DFT results

crystal; symmetry; case; experiment; functional; remark; result
rock-salt hafnium nitride; Fm-3m, No. 225; -; volume = 11.53 Å³/atom (diffraction); WC; -; volume 11.5 Å^3/atom
trigonal Cs3As5O9; P31m, No. 157; neutral point defect V_O (2-fold site), 34 atoms per supercell, pure elements as reference; -; vdW-DF-C09; doubtful: it includes the strain energy of another functional's geometry; formation energy E_f 3.33 eV
monoclinic Pt2GeSi; P21/m, No. 11; (010) surface plane, thickness t = 3.7 Å; -; rSCAN; -; calculated VBM–CBM gap 0.00 eV
tetragonal copper(II) selenide; P4/nmm, No. 129; 2D sheet, N = 4 layers; -; PBE+D3(BJ); -; work function φ 5.50 eV
tetragonal HfZr2TiO8; P-42m, No. 111; neutral point defect V_Zr, 24 atoms per supercell, pure elements as reference; -; DFT-PBEsol; -; formation energy E_f 17.01 eV
rhombohedral BiFeO3; R3c; -; ordered moment = 4.11 μB (rhombohedrally distorted perovskite, single crystal, for Fe); DFT-PBEsol; not the ground state; maximum spin magnetic moment on a single atom 3.560 μ_B
monoclinic MgZnSi2P4; P21, No. 4; -; -; DFT (LDA); doubtful: it includes the strain energy of another functional's geometry; enthalpy of formation -0.35 eV atom⁻¹
rhombohedral ZnInAlO4; R3m, No. 160; (11-20) surface plane, thickness t = 4.9 Å; -; SevenNet-l3i5 (machine-learned potential); -; specific surface energy 1.13 J/m2
Ta2BP; -; (11-20)-oriented slab, ca. 8 Å thick, in the ordered crystal's own setting, outermost B sites occupied by C; -; DFT-PBEsol; -; work function φ 4.26 eV
wurtzite zinc sulfide; P63mc, No. 186; (11-20) surface plane, thickness t = 5.7 Å; ZnS (phase not stated): ionisation energy = 7.5 eV; DFT-PBEsol; -; IP 6.23 eV
Ga3NAs2; Imm2; (100) surface, 7.6 Å film; -; DFT-PBE; -; specific surface energy 0.47 J/m2
tetragonal CuNiAl; I4mm, No. 107; (100) surface plane, thickness t = 4.4 Å; -; DFT-PBE; -; work function φ 4.41 eV
orthorhombic HfZr3O8; Pmm2, No. 25; neutral point defect F_i, 24 atoms per supercell; -; DFT-PBE; -; "M_tot per cell 0.988 μ_B; maximum spin magnetic moment on a single atom 0.101 μ_B"
Cd2Zn8Te5SSe4; Pm; -; -; DFT-PBE; -; direction-averaged hole mass m_h (harmonic mean) 0.277 m_0
InGaAl2N4; Pm; Hg substituting for Ga, 1 in 4; -; SevenNet-0 (machine-learned potential); -; energy of substitution 3.91 eV
orthorhombic SrCuO2; -; -; -; DFT-PBE; -; near-Fermi-level density of states (DOS, window half-width ≈ 0.2 eV) 0.178 states/eV per atom
tetragonal RhCuAl4; I422, No. 97; -; -; DFT (LDA); -; near-Fermi-level density of states (DOS, window half-width ≈ 0.2 eV) 0.404 states/eV per atom
germanium; -; (111) surface plane, 13.3 Å thick hydrogen-passivated film; -; DFT-PBEsol; -; IP 4.43 eV
Ga2SeS; R3m; sheet, 3 layers; -; PBEsol+D3(BJ); doubtful; E_vac − E_CBM 3.98 eV
Sb2SeTe2; -; neutral point defect Te_Se in a sheet, 35 atoms per supercell; -; DFT (LDA); doubtful; IP 5.45 eV
Ga3AlN4; P-43m; neutral Al-on-Ga antisite, 32-atom cell; Ga3AlN4 (alloy, P63mc): band gap = 3.95 eV (film, 106 nm, 300 K, spectroscopic ellipsometry); rev-vdW-DF2; -; "calculated largest energy gap near the Fermi level 2.433 eV; calculated HOMO-LUMO gap 2.433 eV"
trigonal VMoN2; P-3m1, No. 164; -; -; DFT (r2SCAN); -; enthalpy of formation -0.91 eV atom⁻¹
AuCu3-type YIn3; Pm-3m, No. 221; -; band gap = 0 eV (L1_2, a metal, no gap); DFT-PBE; -; calculated VBM–CBM gap 0.00 eV
monoclinic KO3Cl; -; (010) surface plane, thickness t = 5.6 Å; -; DFT (r2SCAN); -; "average nearest-neighbor distance ⟨d_NN⟩ 1.717 Å; slab thickness d between the centres of the outermost atoms 5.076 Å; shortest interatomic distance d_min 1.472 Å"
monoclinic CoCu; P2/m, No. 10; (001) surface plane, thickness t = 14.2 Å; -; DFT-PBEsol; -; magnetic moment 0.83 μB/atom
trigonal Cs2PtC2; P-3m1, No. 164; (11-20) surface plane, thickness t = 5.8 Å; -; DFT-PBE; -; IP 1.16 eV
NaSc2AuO4; P-1; -; -; SevenNet-l3i5 (machine-learned potential); -; volume 14.4 Å^3/atom
tetragonal Cs5Sr2Sb3; I4/mmm, No. 139; -; -; DFT-PBEsol; -; "second-order elastic constant C13 9.39 GPa; second-order elastic constant C33 24.61 GPa; second-order elastic constant C44 8.12 GPa; isotropic Poisson ratio (VRH) 0.262; polycrystalline longitudinal elastic wave velocity v_l 2.523 km s⁻¹; S-wave velocity of the polycrystalline material 1.433 km s⁻¹"
trigonal Ga2AlAs2Sb; P3m1, No. 156; -; -; DFT-PBE; -; calculated VBM–CBM gap 0.00 eV
cubic aluminum nitride; Fm-3m, No. 225; (110) surface plane, thickness t = 21.5 Å; AlN (P63mc): electron affinity = 1.9 eV; DFT-PBE; -; E_vac − E_CBM 3.27 eV
monoclinic In2Ga2Se3Te; Pm, No. 6; 2D sheet, layer number N = 1; -; HSE06@PBE; -; calculated VBM–CBM gap 1.81 eV
InGaO3; R3m; -; InGaO3 (P63/mmc): volume = 11.42 Å³/atom (diffraction); DFT-PBE; -; volume 12.0 Å^3/atom